Calculated properties

Q: What does rVV10 give for VWSe2Te2 (P3m1, #156)?
A: The net moment is 0.15 μB/atom.

Q: What does PBEsol+SOC give for TiCoIrAl (Pmmm, #47)?
A: The net moment is 0.22 μB/atom.

Task: estimate the HSE06 hybrid DFT result for Mg3Mn3Se4Te2 (P3m1, #156) (+1% (0001) biaxial strain) (remark: not the ground state).
Answer: net moment 1.25 μB/atom

Q: What does DFT (PBEsol) give for BaMnGe (P4/nmm, #129) (under 2 GPa pressure)?
A: The net moment is 0.73 μB/atom.

Q: What does optB88-vdW give for Mn2RuAl2Ga (I4mm, #107)?
A: The net moment is 0.78 μB/atom.

Task: estimate the r2SCAN+rVV10 result for Mn2Co3Al (Cmmm) (+2.25% biaxial strain in the (100) plane).
Answer: net moment 1.35 μB/atom

Q: What does DFT-LDA give for CoRh2Pt (I-4m2)?
A: The net moment is 0.55 μB/atom.

Task: estimate the r2SCAN+rVV10 result for FePt2Rh (I-4m2) (at 4 GPa).
Answer: net moment 1.11 μB/atom

Q: What does HSE06 hybrid DFT give for MnCo2Sn (Fm-3m, #225) (+3% strain along [110], no Poisson relaxation)?
A: The net moment is 1.89 μB/atom.
As measured, unstrained MnCo2Sn (Fm-3m) has a saturation moment per atom of 1.27 μB (saturation magnetisation).

Task: estimate the DFT (PBEsol) result for Ti3RhCo2 (P4/mmm, #123).
Answer: net moment 0.21 μB/atom

Q: What does HSE06 hybrid DFT give for CaGd2InS (P4/mmm, #123) (remark: not the ground state)?
A: The net moment is 2.96 μB/atom.

Task: estimate the HISS result for Fe2CoGe (P4/mmm, #123) (+0.5% (100) biaxial strain).
Answer: net moment 2.01 μB/atom
Experimentally, unstrained Fe2CoGe (F-43m) has a saturation moment per atom of 1.35 μB (polycrystal, 5 K, SQUID magnetometry at 5 T).

Task: estimate the BEEF-vdW result for GdPd2In (Fm-3m, #225) (+2% (001) biaxial strain).
Answer: net moment 1.79 μB/atom

Task: estimate the OFR2 result for AgCr4NiS8 (F-43m) (on the lattice of AgCr4NiSe8).
Answer: net moment 0.90 μB/atom

Q: What does r2SCAN+rVV10 give for FeCN2 (iron carbodiimide) (R-3m, #166)?
A: The net moment is 0.00 μB/atom.

Q: What does DFT (PBEsol) give for MnPb2 (I4/mcm, #140) (strained +3% in shear between [110] and [001])?
A: The net moment is 0.00 μB/atom.

Q: What does HSE06 hybrid DFT give for stannite-type copper cobalt tin sulfide (remark: not the ground state)?
A: The net moment is 0.38 μB/atom.

Q: What does DFT (PBEsol) give for Mn3ZnC (Pm-3m, #221) (-1.2% (110) biaxial strain)?
A: The net moment is 1.07 μB/atom.
Experimentally, unstrained Mn3ZnC (cubic perovskite, Pm-3m) has a saturation moment per atom of 0.942 μB (ferromagnetic cubic phase, extrapolated from 231 K).

Q: What does MS2 give for MnRu2Al (R-3m, #166)?
A: The net moment is 0.00 μB/atom.

Q: What does LAK give for FeNiCu2 (I-4m2, #119)?
A: The net moment is 0.99 μB/atom.

Task: estimate the r2SCAN+rVV10 result for stannite Cu2MnSnSe4 (I-42m) (-1% biaxial strain in the (001) plane).
Answer: net moment 0.62 μB/atom

Task: estimate the DFT (PBEsol) result for NiRhF6 (R-3) (on the lattice of ZnRhF6).
Answer: net moment 0.37 μB/atom

Q: What does LAK give for L10 MnPd (P4/mmm, #123) (+1% (001) biaxial strain)?
A: The net moment is 0.00 μB/atom.

Q: What does AM05 give for FeCoNiPt (Pmmm)?
A: The net moment is 1.39 μB/atom.
Measurements on FeCoNiPt (alloy, Fm-3m) find a saturation moment per atom of 1.452 μB (50 K, isothermal magnetization).